Calculated properties

* NaEuGdF6 (P3): PBE maximum on-site magnetic moment 6.68 Bohr magnetons, saturation magnetization 0.00 T, magnetic energy difference ΔE = E_other − E_FM (lowest-energy other order) -13 meV per magnetic atom
* Mg2C3 (Pnnm): r2SCAN compression modulus 96 GPa; vs experiment: Mg2C3 (C2/m): bulk modulus 103 GPa (powder, X-ray diffraction in a diamond anvil cell)
* LiMn2F6 (Pc): r2SCAN+U maximum on-site magnetic moment 4.11 Bohr magnetons, saturation magnetization 0.00 T, magnetic energy difference ΔE = E_other − E_FM (lowest-energy other order) -9.4 meV per magnetic atom
* double perovskite Ba2CdWO6: PBE0 volume per atom 14.6 Å^3/atom